Computed values

Within r2SCAN, at 300 K with vibrations, HfGeO4 (space group I41/amd) is found to have a vibrationally corrected r²SCAN volume at 300 K of 11.68 Å^3/atom. In the lab, HfGeO4 (I41/a) shows a volume of 10.34 Å³/atom (diffraction).
pyrite-type iridium oxide was studied in r2SCAN, at 300 K with vibrations, where its vibrationally corrected r²SCAN volume at 300 K equals 9.79 Å^3/atom. In the lab, IrO2 (P42/mnm) shows a volume of 10.68 Å³/atom (diffraction).
Within r2SCAN, at 300 K with vibrations, Sc<sub>7</sub>HfIr<sub>16</sub>Al<sub>8</sub> (space group Fm-3m, No. 225) is found to have a vibrationally corrected r²SCAN volume at 300 K of 15.11 Å^3/atom.
CuAu-I In<sub>0.5</sub>Al<sub>0.5</sub>As was studied in r2SCAN+rVV10, at 300 K with vibrations, where its vibrationally corrected r²SCAN volume at 300 K equals 25.37 Å^3/atom.
lithium phosphide (Li<sub>3</sub>P) (space group Fm-3m, No. 225) was studied in r2SCAN+rVV10, at 300 K with vibrations, where its vibrationally corrected r²SCAN volume at 300 K equals 13.51 Å^3/atom. Experimentally, Li3P (P63/mmc) has a volume of 14.63 Å³/atom (167 K, diffraction).
Ni<sub>3</sub>ZnAlGe<sub>5</sub> (space group Immm, No. 71) was studied in r2SCAN, at 300 K with vibrations, where its vibrationally corrected r²SCAN volume at 300 K equals 14.97 Å^3/atom.
Lu<sub>3</sub>Au<sub>3</sub>Sb<sub>4</sub> (space group I-43d, No. 220) was studied in r2SCAN, at 300 K with vibrations, where its vibrationally corrected r²SCAN volume at 300 K equals 23.79 Å^3/atom.
Within r2SCAN, at 300 K with vibrations, NbCo (space group Pm-3m) is found to have a vibrationally corrected r²SCAN volume at 300 K of 14.72 Å^3/atom.
Li<sub>3</sub>Pd<sub>2</sub>Tl<sub>4</sub> (space group P-3m1, No. 164) was studied in r2SCAN, at 300 K with vibrations, where its vibrationally corrected r²SCAN volume at 300 K equals 19.59 Å^3/atom.
Within r2SCAN, at 300 K with vibrations, Cu5Sn (space group F-43m) is found to have a vibrationally corrected r²SCAN volume at 300 K of 13.67 Å^3/atom.
Os<sub>15</sub>PdSi<sub>16</sub> (space group R3, No. 146) was studied in r2SCAN, at 300 K with vibrations, where its vibrationally corrected r²SCAN volume at 300 K equals 13.54 Å^3/atom.
Lu<sub>3</sub>Au<sub>3</sub>Bi<sub>4</sub> (space group I-43d, No. 220) was studied in r2SCAN, at 300 K with vibrations, where its vibrationally corrected r²SCAN volume at 300 K equals 25.43 Å^3/atom.
Ni<sub>3</sub>Sb (space group I4/mmm, No. 139) was studied in r2SCAN, at 300 K with vibrations, where its vibrationally corrected r²SCAN volume at 300 K equals 12.76 Å^3/atom. As measured, Ni3Sb (Pmmn) has a volume of 13.02 Å³/atom (diffraction).
Within r2SCAN, at 300 K with vibrations, zircon-type LuVO4 (space group I41/amd) is found to have a vibrationally corrected r²SCAN volume at 300 K of 12.84 Å^3/atom. Measurements on LuVO4 (I41/amd) find a volume of 12.80 Å³/atom (298 K, diffraction).
BeB<sub>2</sub>O<sub>4</sub> (space group Cc, No. 9) was studied in r2SCAN, at 300 K with vibrations, where its vibrationally corrected r²SCAN volume at 300 K equals 7.18 Å^3/atom.
Within r2SCAN, at 300 K with vibrations, Ca<sub>6</sub>HfO<sub>8</sub> (space group Fm-3m, No. 225) is found to have a vibrationally corrected r²SCAN volume at 300 K of 14.62 Å^3/atom.